SrCaNI (#186) by r²SCAN+D3(BJ) → cell volume per atom 24.5 A^3/atom
Cd2WNbN4 (#187), external pressure of 5 GPa by DFT (PBEsol) → cell volume per atom 11.3 A^3/atom
Lu8AsP3Sb4 (I4/mmm), on the lattice of Sc8AsP3Sb4 by vdW-DF-C09 → N(E) within ~0.4 eV of E_F 0.137 states/eV per atom
VP2O6F2 (#147) by DFT (r2SCAN) (remark: doubtful: it includes the strain energy of another functional's geometry) → ΔH_f -2.60 eV per atom
Sr3MoO6 (#14), (100)-plane biaxial strain: -2% by CHGNet 0.3.0 (machine-learned potential) → cell volume per atom 15.1 A^3/atom
C28H24N2O4S4 (#2), external pressure of 0.5 GPa by HSE06+D3(BJ) → m_e* 2.03 mₑ
Sn3Ge2Si7 (#156), (11-20)-plane biaxial strain: +1% by GFN1-xTB (tight binding) → total energy per atom referenced to zero strain 1.841 meV atom⁻¹, average in-plane normal stress (+ tensile, − compressive) 1.231 GPa
Cd4ZnO5 (R3m), at 8 GPa by hybrid DFT (HSE06) → calculated band-gap energy 1.01 eV [experimental value: Cd0.8Zn0.2O (alloy, Fm-3m): optical gap 2.52 eV (film, Optical gap)]
WCo7 (#225) by DFT (PBEsol) → length of lattice vector a 7.033 Å, density ρ 11.39 g cm⁻³, mean nearest-neighbour distance 2.487 Å
GeI4 (I-42m), at 6 GPa by PBEsol+D3 → cell volume per atom 30.7 A^3/atom [experimental value: GeI4 (Pa-3) at ambient pressure: volume 42.02 Å³/atom (diffraction)]
Sb2Ga2STe5 (Cm) by DFT (r2SCAN) → cell volume per atom 35.9 A^3/atom
Cs8SeSTe2 (#10), constrained to the Rb8SeSTe2 lattice by r²SCAN50 → calculated minimum direct band gap 4.868 eV
BaZn2Si2O7 (#63), +4.5% [100]/[001] shear strain by hybrid DFT (HSE06) → calculated minimum direct band gap 5.409 eV, median of the energy distribution of optical transitions 13.40 eV
FeTi2Ga2 (#127), (001)-plane biaxial strain: -3% by OFR2 → total magnetic moment per atom 0.19 Bohr magnetons per atom
ZnVAlO4 (#74), AFM, alternating (110) planes by DFT (PBEsol) → calculated band-gap energy 0.00 eV
BaLa2PbO6 (#148) by MACE-MPA-0 (machine-learned potential) → cell volume per atom 18.5 A^3/atom